Computed values

Formula & Symmetry & Case & Method & Remark & Result & experiment \\
\hline
CoNiSn2 & Pmm2, no. 25 & - & rVV10 & - & DOS within ~0.2 eV of EF 0.577 states/eV per atom; average electron speed at the Fermi level 3.059 10⁵ m/s; spin polarisation near the Fermi level -49.72 %; largest atomic spin magnetic moment 0.478 μB & - \\
NiAs-type ScTe & - & under biaxial strain of +1% in the (0001) plane & PBE & - & DOS within ~0.2 eV of EF 0.792 states/eV per atom; energy difference ΔE with respect to the unstrained lattice 0.818 meV/atom; average of the two in-plane principal stresses (tension taken as positive) 0.560 GPa & - \\
HfZrC2 & R-3m & - & PBE & - & DOS within ~0.2 eV of EF 0.143 states/eV per atom & - \\
TiIrNi2Si4 & Pm, no. 6 & - & PBEsol & - & DOS within ~0.2 eV of EF 0.302 states/eV per atom & - \\
antiperovskite Mn3GaC & Pm-3m & - & PBE & - & DOS within ~0.2 eV of EF 0.755 states/eV per atom; spin polarisation near the Fermi level -39.39 %; largest atomic spin magnetic moment 1.391 μB & ordered moment 1.54 μB (powder, for Mn, 150 K, neutron diffraction) \\
TiCr3N2 & Imm2 & on the lattice of TiMo3N2 & PBEsol & doubtful & DOS within ~0.2 eV of EF 1.084 states/eV per atom & - \\
PtZnSn2 & P-3m1, no. 164 & - & PBEsol & - & DOS within ~0.2 eV of EF 0.410 states/eV per atom; average electron speed at the Fermi level 8.532 10⁵ m/s & - \\
RuIr & P4/mmm, no. 123 & - & PBE & - & DOS within ~0.2 eV of EF 0.936 states/eV per atom; average electron speed at the Fermi level 6.862 10⁵ m/s & - \\
Ru3Ir & P-6m2 & - & PBEsol & doubtful & DOS within ~0.2 eV of EF 0.751 states/eV per atom; average electron speed at the Fermi level 6.130 10⁵ m/s; ħω_p (directional average) 7.996 eV; in-plane Drude plasma frequency 8.356 eV; Drude ħω_p (c-axis component) 7.222 eV; resistivity–mean free path product in the basal plane 5.013 10⁻¹⁶ Ω m² & - \\
PdAuAg6 & P4/mmm, no. 123 & uniaxial ε_[001] = -3%, ε⊥ = 0 & PBEsol & - & DOS within ~0.2 eV of EF 0.236 states/eV per atom; energy difference ΔE with respect to the unstrained lattice 8.323 meV/atom; uniaxial stress (tension positive) -5.457 GPa & - \\
ordered Ta0.75Nb0.25S2 & - & nanosheet, under an in-plane biaxial strain of +3% & PBEsol & - & DOS within ~0.2 eV of EF 0.731 states/eV per atom; energy difference ΔE with respect to the unstrained lattice 25.89 meV/atom; avg. in-plane σ2D (tension > 0) 4.290 N/m & - \\
HfV3 & P4/mmm & - & PBE & - & DOS within ~0.2 eV of EF 1.549 states/eV per atom; average electron speed at the Fermi level 2.890 10⁵ m/s & - \\
TiVCu3In3 & P4mm, no. 99 & - & MS2 & - & DOS within ~0.2 eV of EF 0.711 states/eV per atom & - \\
TaTiRe2 & P2/m & - & r2SCAN & - & DOS within ~0.2 eV of EF 0.489 states/eV per atom; average electron speed at the Fermi level 5.363 10⁵ m/s & - \\
Ag2Cu2PF & P4mm, no. 99 & under an applied pressure of 15 GPa & PBE+rVV10L & - & DOS within ~0.2 eV of EF 0.244 states/eV per atom & - \\
Hf2ZrSe4Te2 & C2/m, no. 12 & - & PBE+D3(BJ) & - & DOS within ~0.2 eV of EF 0.175 states/eV per atom & - \\
ErNbMo2 & P2/m, no. 10 & - & r2SCAN & - & DOS within ~0.2 eV of EF 0.885 states/eV per atom; average electron speed at the Fermi level 4.380 10⁵ m/s; spin polarisation near the Fermi level -2.31 %; largest atomic spin magnetic moment 2.958 μB & - \\
1T-NiTe2 & P-3m1, no. 164 & - & r²SCAN+rVV10 & - & DOS within ~0.2 eV of EF 0.515 states/eV per atom; average electron speed at the Fermi level 6.037 10⁵ m/s & - \\
HfNb4C5 & R-3m, no. 166 & under biaxial strain of +2.4% in the (0001) plane, other dimensions fixed & r²SCAN+rVV10 & doubtful & DOS within ~0.2 eV of EF 0.227 states/eV per atom & - \\
LaRu2Ge2 & I4/mmm, no. 139 & - & PBE & - & DOS within ~0.2 eV of EF 0.465 states/eV per atom & - \\
CoCu & P-3m1, no. 164 & - & LDA & - & DOS within ~0.2 eV of EF 0.636 states/eV per atom; average electron speed at the Fermi level 4.183 10⁵ m/s; spin polarisation near the Fermi level -45.55 %; largest atomic spin magnetic moment 1.548 μB & - \\
LiNbNCl & P-6m2 & at 9 GPa & PBEsol & - & DOS within ~0.2 eV of EF 0.502 states/eV per atom & - \\
CuMnS2 & R-3m, no. 166 & - & LAK & not the ground state & DOS within ~0.2 eV of EF 0.288 states/eV per atom; average electron speed at the Fermi level 5.985 10⁵ m/s; spin polarisation near the Fermi level 99.98 %; largest atomic spin magnetic moment 4.157 μB & - \\
BaIr2B2 & I4/mmm, no. 139 & constrained to the BaIr2P2 lattice & PBE & - & DOS within ~0.2 eV of EF 0.323 states/eV per atom & - \\
Cu3Au-type PtCu3 & - & - & rVV10 & - & DOS within ~0.2 eV of EF 0.444 states/eV per atom & - \\
ordered Zr0.5Ti0.5Si & P2_1/m, no. 11 & - & LAK & - & DOS within ~0.2 eV of EF 0.246 states/eV per atom & - \\
α-Fe & - & - & LDA & - & DOS within ~0.2 eV of EF 1.016 states/eV per atom; average electron speed at the Fermi level 4.110 10⁵ m/s; spin polarisation near the Fermi level 38.09 %; largest atomic spin magnetic moment 2.053 μB & ordered moment 2.2 μB (for Fe, polarized neutron diffraction) \\
Hg2BiCl & R3m & at 1.5 GPa & LAK & - & DOS within ~0.2 eV of EF 0.188 states/eV per atom & - \\
delafossite PdCoO2 & R-3m & -1% biaxial strain in the (0001) plane & LDA & doubtful & DOS within ~0.2 eV of EF 0.177 states/eV per atom; average electron speed at the Fermi level 4.734 10⁵ m/s & - \\
Ba2AuSbS4 & Pmmm, no. 47 & under an applied pressure of 1.5 GPa & PBEsol & - & DOS within ~0.2 eV of EF 0.317 states/eV per atom & - \\
white tin (Sn) & - & - & r2SCAN & - & DOS within ~0.2 eV of EF 0.448 states/eV per atom; average electron speed at the Fermi level 13.26 10⁵ m/s & - \\
Ge & Ia-3, no. 206 & under biaxial strain of +1.5% in the (110) plane & PBEsol & - & DOS within ~0.2 eV of EF 0.203 states/eV per atom; energy difference ΔE with respect to the unstrained lattice 3.804 meV/atom; average of the two in-plane principal stresses (tension taken as positive) 1.915 GPa & - \\